Computed values

Task: estimate the PBEsol on HSE06 bands with spin–orbit coupling result for GaP (P42/mnm).
Answer: electron mobility averaged over all directions at 300 K 831.0 cm2/V·s, μn (⊥ c, T = 300 K) 917.9 cm2/V·s, c-axis component of the electron mobility tensor at 300 K 657.4 cm2/V·s, direction-averaged hole drift mobility at 300 K 179.3 cm2/V·s and in-plane (ab) hole mobility at 300 K 205.0 cm2/V·s
Experimentally, GaP (F-43m) has an electron mobility of 150 cm²/(V s) (298 K), an electron mobility of 165 cm²/(V s) (295 K, Hall mobility) and a hole mobility of 150 cm²/(V s) (300 K, handbook's upper value for pure samples). Experimentally, GaP (zincblende, F-43m) has an electron mobility of 200 cm²/(V s) (300 K, donor density about 1e15 cm-3).

Q: What does PBEsol on HSE06 bands with spin–orbit coupling give for B2AsSb (P-4m2) (-2.25% uniaxial strain along [001]) (remark: doubtful)?
A: The electron mobility averaged over all directions at 300 K is 1282 cm2/V·s, the electron mobility parallel to the applied stress at 300 K is 246.4 cm2/V·s, the average electron mobility perpendicular to the stress at 300 K is 1800 cm2/V·s, the direction-averaged hole drift mobility at 300 K is 3334 cm2/V·s, the 300 K mobility of holes in the loading direction is 3591 cm2/V·s and the mean hole mobility transverse to the applied stress at 300 K is 3205 cm2/V·s.

Task: estimate the PBEsol on HSE06 bands with spin–orbit coupling result for LiHf2N3 (P-3m1).
Answer: electron mobility averaged over all directions at 300 K 86.70 cm2/V·s, μn (⊥ c, T = 300 K) 87.13 cm2/V·s, c-axis component of the electron mobility tensor at 300 K 85.84 cm2/V·s, direction-averaged hole drift mobility at 300 K 52.12 cm2/V·s, in-plane (ab) hole mobility at 300 K 58.58 cm2/V·s and c-axis hole mobility at 300 K 39.19 cm2/V·s

Q: What does PBEsol on HSE06 bands with spin–orbit coupling give for MgScNO (P4/mmm) (-1.2% uniaxial strain along [001]) (remark: doubtful)?
A: The electron mobility averaged over all directions at 300 K is 446.4 cm2/V·s, the electron mobility parallel to the applied stress at 300 K is 50.06 cm2/V·s, the average electron mobility perpendicular to the stress at 300 K is 644.6 cm2/V·s, the direction-averaged hole drift mobility at 300 K is 289.8 cm2/V·s, the 300 K mobility of holes in the loading direction is 40.98 cm2/V·s and the mean hole mobility transverse to the applied stress at 300 K is 414.3 cm2/V·s.

Q: What does PBEsol on HSE06 bands with spin–orbit coupling give for GaBP2 (P-4m2) (-0.8% uniaxial strain along [100])?
A: The electron mobility averaged over all directions at 300 K is 1335 cm2/V·s and the average electron mobility perpendicular to the stress at 300 K is 1486 cm2/V·s.

Q: What does PBEsol on HSE06 bands with spin–orbit coupling give for BeZnS2 (P3m1)?
A: The electron mobility averaged over all directions at 300 K is 73.01 cm2/V·s, the μn (⊥ c, T = 300 K) is 77.41 cm2/V·s, the c-axis component of the electron mobility tensor at 300 K is 64.19 cm2/V·s, the electron mobility parallel to the applied stress at 300 K is 77.41 cm2/V·s, the average electron mobility perpendicular to the stress at 300 K is 70.80 cm2/V·s and the direction-averaged hole drift mobility at 300 K is 49.09 cm2/V·s.

Task: estimate the PBEsol on HSE06 bands with spin–orbit coupling result for Ga2AlPAs2 (I-4m2).
Answer: electron mobility averaged over all directions at 300 K 241.7 cm2/V·s, μn (⊥ c, T = 300 K) 253.0 cm2/V·s, c-axis component of the electron mobility tensor at 300 K 219.1 cm2/V·s, direction-averaged hole drift mobility at 300 K 279.9 cm2/V·s, in-plane (ab) hole mobility at 300 K 286.9 cm2/V·s and c-axis hole mobility at 300 K 265.8 cm2/V·s

Q: What does PBEsol on HSE06 bands with spin–orbit coupling give for BaCa2Sb2 (P-3m1)?
A: The electron mobility averaged over all directions at 300 K is 46.75 cm2/V·s, the μn (⊥ c, T = 300 K) is 53.85 cm2/V·s, the c-axis component of the electron mobility tensor at 300 K is 32.54 cm2/V·s, the direction-averaged hole drift mobility at 300 K is 24.27 cm2/V·s, the in-plane (ab) hole mobility at 300 K is 15.16 cm2/V·s and the c-axis hole mobility at 300 K is 42.48 cm2/V·s.

Task: estimate the PBEsol on HSE06 bands with spin–orbit coupling result for KGeSb (R3m).
Answer: electron mobility averaged over all directions at 300 K 829.9 cm2/V·s, μn (⊥ c, T = 300 K) 1048 cm2/V·s, c-axis component of the electron mobility tensor at 300 K 394.4 cm2/V·s, direction-averaged hole drift mobility at 300 K 235.8 cm2/V·s, in-plane (ab) hole mobility at 300 K 114.3 cm2/V·s and c-axis hole mobility at 300 K 478.9 cm2/V·s

Task: estimate the PBEsol on HSE06 bands with spin–orbit coupling result for B3NP2 (Imm2) (+3% uniaxial strain along [010]).
Answer: electron mobility averaged over all directions at 300 K 262.0 cm2/V·s, electron mobility parallel to the applied stress at 300 K 594.9 cm2/V·s, average electron mobility perpendicular to the stress at 300 K 95.57 cm2/V·s, direction-averaged hole drift mobility at 300 K 669.0 cm2/V·s, 300 K mobility of holes in the loading direction 258.1 cm2/V·s and mean hole mobility transverse to the applied stress at 300 K 874.5 cm2/V·s

Task: estimate the PBEsol on HSE06 bands with spin–orbit coupling result for rhombohedral Al4C3 (R-3m) (+3% uniaxial strain along [11-20]).
Answer: electron mobility averaged over all directions at 300 K 210.7 cm2/V·s, electron mobility parallel to the applied stress at 300 K 467.9 cm2/V·s, average electron mobility perpendicular to the stress at 300 K 82.08 cm2/V·s, direction-averaged hole drift mobility at 300 K 63.65 cm2/V·s, 300 K mobility of holes in the loading direction 33.88 cm2/V·s and mean hole mobility transverse to the applied stress at 300 K 78.53 cm2/V·s

Q: What does PBEsol on HSE06 bands with spin–orbit coupling give for ordered Mg0.5Cd0.5S0.5Te0.5 (R3m) (-1% biaxial strain in the (0001) plane)?
A: The electron mobility averaged over all directions at 300 K is 362.6 cm2/V·s, the μn (∥ strain plane, avg., 300 K) is 343.5 cm2/V·s, the mobility of electrons along the normal to the strained plane at T = 300 K is 400.8 cm2/V·s, the direction-averaged hole drift mobility at 300 K is 91.51 cm2/V·s, the μh (strain-plane average, 300 K) is 134.0 cm2/V·s and the hole drift mobility perpendicular to the plane of strain (T = 300 K) is 6.456 cm2/V·s.

Q: What does PBEsol on HSE06 bands with spin–orbit coupling give for GaAl2NP2 (Cm)?
A: The electron mobility averaged over all directions at 300 K is 379.5 cm2/V·s and the direction-averaged hole drift mobility at 300 K is 178.0 cm2/V·s.

Task: estimate the PBEsol on HSE06 bands with spin–orbit coupling result for YScAl2N4 (C2/m) (+1.5% biaxial strain in the (001) plane).
Answer: electron mobility averaged over all directions at 300 K 347.3 cm2/V·s, μn (∥ strain plane, avg., 300 K) 385.3 cm2/V·s, mobility of electrons along the normal to the strained plane at T = 300 K 271.5 cm2/V·s, direction-averaged hole drift mobility at 300 K 223.4 cm2/V·s, μh (strain-plane average, 300 K) 273.6 cm2/V·s and hole drift mobility perpendicular to the plane of strain (T = 300 K) 123.2 cm2/V·s

Q: What does PBEsol on HSE06 bands with spin–orbit coupling give for ordered Mg0.5Hg0.5O (R-3m) (+2.4% uniaxial strain along [0001])?
A: The electron mobility averaged over all directions at 300 K is 116.8 cm2/V·s, the electron mobility parallel to the applied stress at 300 K is 66.29 cm2/V·s and the average electron mobility perpendicular to the stress at 300 K is 142.0 cm2/V·s.

Task: estimate the PBEsol on HSE06 bands with spin–orbit coupling result for InAl3N3P (Pm).
Answer: electron mobility averaged over all directions at 300 K 705.4 cm2/V·s, μn (∥ strain plane, avg., 300 K) 717.9 cm2/V·s, mobility of electrons along the normal to the strained plane at T = 300 K 680.3 cm2/V·s, direction-averaged hole drift mobility at 300 K 77.61 cm2/V·s, μh (strain-plane average, 300 K) 109.8 cm2/V·s and hole drift mobility perpendicular to the plane of strain (T = 300 K) 13.24 cm2/V·s

Task: estimate the PBEsol on HSE06 bands with spin–orbit coupling result for LiAuH2 (R-3m) (-3% uniaxial strain along [0001]).
Answer: electron mobility averaged over all directions at 300 K 1417 cm2/V·s, electron mobility parallel to the applied stress at 300 K 435.1 cm2/V·s and average electron mobility perpendicular to the stress at 300 K 1907 cm2/V·s

Q: What does PBEsol on HSE06 bands with spin–orbit coupling give for rocksaline MgMoN2 (+1% biaxial strain in the (0001) plane)?
A: The electron mobility averaged over all directions at 300 K is 156.8 cm2/V·s, the μn (∥ strain plane, avg., 300 K) is 235.2 cm2/V·s, the mobility of electrons along the normal to the strained plane at T = 300 K is 0.042 cm2/V·s, the direction-averaged hole drift mobility at 300 K is 491.5 cm2/V·s, the μh (strain-plane average, 300 K) is 622.8 cm2/V·s and the hole drift mobility perpendicular to the plane of strain (T = 300 K) is 228.9 cm2/V·s.

Q: What does PBEsol on HSE06 bands with spin–orbit coupling give for ZnGa2GeN4 (Pmm2)?
A: The electron mobility averaged over all directions at 300 K is 1348 cm2/V·s and the direction-averaged hole drift mobility at 300 K is 56.43 cm2/V·s.

Task: estimate the PBEsol on HSE06 bands with spin–orbit coupling result for BeO (P42/mnm).
Answer: electron mobility averaged over all directions at 300 K 432.2 cm2/V·s, μn (⊥ c, T = 300 K) 406.9 cm2/V·s, c-axis component of the electron mobility tensor at 300 K 482.8 cm2/V·s, μn (∥ strain plane, avg., 300 K) 444.8 cm2/V·s and mobility of electrons along the normal to the strained plane at T = 300 K 406.9 cm2/V·s

Q: What does PBEsol on HSE06 bands with spin–orbit coupling give for Ba2AgAs (R-3m)?
A: The electron mobility averaged over all directions at 300 K is 124.1 cm2/V·s, the μn (⊥ c, T = 300 K) is 123.3 cm2/V·s and the c-axis component of the electron mobility tensor at 300 K is 125.7 cm2/V·s.

Task: estimate the PBEsol on HSE06 bands with spin–orbit coupling result for ordered Mg0.5Zn0.5Se (P3m1).
Answer: electron mobility averaged over all directions at 300 K 433.7 cm2/V·s, μn (⊥ c, T = 300 K) 453.1 cm2/V·s, c-axis component of the electron mobility tensor at 300 K 395.0 cm2/V·s, electron mobility parallel to the applied stress at 300 K 395.0 cm2/V·s, average electron mobility perpendicular to the stress at 300 K 453.1 cm2/V·s and direction-averaged hole drift mobility at 300 K 32.22 cm2/V·s

Task: estimate the PBEsol on HSE06 bands with spin–orbit coupling result for HfOSe (P4/nmm).
Answer: electron mobility averaged over all directions at 300 K 174.8 cm2/V·s, μn (⊥ c, T = 300 K) 206.4 cm2/V·s, c-axis component of the electron mobility tensor at 300 K 111.4 cm2/V·s, direction-averaged hole drift mobility at 300 K 142.6 cm2/V·s, in-plane (ab) hole mobility at 300 K 173.8 cm2/V·s and c-axis hole mobility at 300 K 80.13 cm2/V·s

Q: What does PBEsol on HSE06 bands with spin–orbit coupling give for ordered Mg0.5Zn0.5S0.5Se0.5 (R3m) (-0.8% biaxial strain in the (10-10) plane)?
A: The electron mobility averaged over all directions at 300 K is 433.0 cm2/V·s, the μn (∥ strain plane, avg., 300 K) is 418.9 cm2/V·s, the mobility of electrons along the normal to the strained plane at T = 300 K is 461.2 cm2/V·s, the direction-averaged hole drift mobility at 300 K is 51.25 cm2/V·s, the μh (strain-plane average, 300 K) is 49.64 cm2/V·s and the hole drift mobility perpendicular to the plane of strain (T = 300 K) is 54.46 cm2/V·s.